DFT results

formula & space group & case & functional & remark & result & experiment \\
\hline
orthorhombic LiCuVO$_4$ & - & - & Slack's formula on r2SCAN's elastic constants & - & lattice thermal conductivity estimated with the Slack equation at room temperature 5.2 W/m·K & - \\
Bi$_8$BeIr$_7$O$_{32}$ & P1 & - & r2SCANh & - & calculated energy band gap 0.0 eV & - \\
HfMn$_6$GaGe$_5$ & P$\bar{6}$m2 & - & r2SCAN meta-GGA & - & mean atomic volume 14 Å3/atom & - \\
(100) KNbO$_3$ surface & Amm2 & - & the study of adsorption in HSE06+D4 (starting from r2SCAN's structures) & - & ΔE$_{ads}$(OH) at the HSE06-D4 level 1.33 eV & - \\
defect chalcopyrite ZnGa$_2$Te$_4$ & - & - & r2SCAN+rVV10 & - & net spin moment 0.0 μB per atom & - \\
La2NiO4 & I4/mmm & - & r2SCAN meta-GGA & - & formation energy from the elements -3.0 eV atom⁻¹ & - \\
Ti$_4$TaAl$_3$ & P4/mmm & - & r2SCAN meta-GGA & the magnetic order is undecided & net spin moment 0.0 μB per atom & - \\
Mg$_2$ScSbO$_6$ & R3 & - & r2SCAN meta-GGA & - & density 4.72 g/cc; E$_{hull}$ (compound itself excluded from the hull) -3 meV per atom; cohesive energy per atom 5.44 eV atom⁻¹ & - \\
(001) Ce$_4$Pd$_3$Bi$_8$ surface & P$\bar{4}$m2 & - & r2SCAN meta-GGA & on the Ce side of (001), next to Ce & dissociation barrier of adsorbed H$_2$S (r2SCAN) 0.05 eV; r2SCAN dissociative adsorption energy of H$_2$S (adjacent fragments) -1.26 eV; r²SCAN transition state energy for dissociative chemisorption of H$_2$S -0.487 eV & - \\
Y$_3$ScO$_6$ & Ia$\bar{3}$ & - & derived from a search for surface states (r2SCAN) & - & semilocal E$_g$(surface)/E$_g$(bulk) 85 % & - \\
stannite-type Cu$_2$ZnSnSe$_4$ & - & - & r2SCAN+rVV10 & - & formation energy from the elements -0.5 eV atom⁻¹ & Cu2ZnSnSe4 (I-4): formation enthalpy = -391.91 kJ/mol (298 K, calorimetry from elements) \\
half-Heusler MgPdSb & - & - & r2SCAN+rVV10 & - & net spin moment 0.0 μB per atom & - \\
AgSbTeO$_6$ & P$\bar{3}$1c & - & r2SCAN meta-GGA & - & elastic shear modulus 28 GPa; E-modulus 77 GPa & - \\
LiPdTe & F-43m & (331) surface & r2SCAN meta-GGA & - & surface energy per unit area 0.6 J/m2 & - \\
(100) Ag$_2$HgSnTeSe$_3$ surface & P1 & - & r2SCAN meta-GGA & - & surface energy per unit area 0.2 J/m2 & - \\
Hg24Cd7MoSe32 & Cm & - & r2SCAN+rVV10 & - & largest atom-resolved magnetic moment 1.79 μ_B; magnetisation μ$_{0M}$ 0.00 T; absolute DOS spin polarization at E$_F$ 0.00 %; energetic preference for ferromagnetism over the lowest-lying alternative ordering -17 meV per magnetic atom & - \\
Ga$_2$VO$_4$ & P4$_1$22 & - & r2SCAN+U & - & elastic shear modulus 83 GPa; E-modulus 220 GPa & - \\
(201) Sc$_5$Cu$_2$ surface & C2/c & - & r2SCAN meta-GGA & - & surface energy per unit area 1.4 J/m2 & - \\
(20$\bar{1}$) TaSb$_2$ surface & C2/m & - & r2SCAN meta-GGA & - & E$_{ads}$(F) from r2SCAN -1.099 eV & - \\
α-PdBi$_2$ & - & - & r2SCAN+rVV10 & - & mean atomic volume 25 Å3/atom & volume = 24.95 Å³/atom (diffraction) \\
Zn2TiO4 & P4322 & (103) surface & r2SCAN+rVV10 & - & surface energy per unit area 1.5 J/m2 & - \\
ThSiS & I4/mmm & - & r2SCAN+rVV10 & - & net spin moment 0.0 μB per atom & - \\
orthorhombic CaTiO$_3$ & Pnma & H interstitial defect & the study of a defect in DD-RSH-CAM (with r2SCAN's lattice and size correction) & - & ΔE$_{form}$(H_i, q = +1, E$_F$ = E$_{VBM}$) from DD-RSH-CAM with a H$_2$(g) reservoir -2.53 eV & - \\
ScInTe$_3$ & R3m & - & rev-vdW-DF2 & - & net spin moment 0.0 μB per atom & - \\
Li$_2$AgF$_4$ & C2/c & - & HSE06 hybrid DFT & - & calculated energy band gap 2.9 eV & - \\
Cu$_2$GeTeS$_2$ & Cc & - & r2SCANh & - & net spin moment 0.0 μB per atom & - \\
BaLaCuSe$_3$ & Pnma & - & HSE06 hybrid DFT & - & calculated direct gap E$_g$^dir 1.66 eV & - \\
In$_2$GeI$_8$ & C2/m & - & HSE06 hybrid DFT & - & calculated energy band gap 2.3 eV & - \\
V$_3$CAs & Cmcm & - & DFT (PBEsol) & - & net spin moment 0.0 μB per atom & - \\
fluorite-type CoSi$_2$ & Fm$\bar{3}$m & Zn interstitial defect & r2SCAN meta-GGA & with one Co atom pushed out of its site & insertion voltage for a single Zn atom -0.81 V; excess volume of the cell with one added Zn atom over the pristine cell 11.8 Å3 & - \\
Sr2ZnAsN & P4/mmm & - & r2SCAN+rVV10 & - & net spin moment 0.0 μB per atom & - \\
SrInP & Pnma & - & r2SCAN+rVV10 & - & net spin moment 0.0 μB per atom & - \\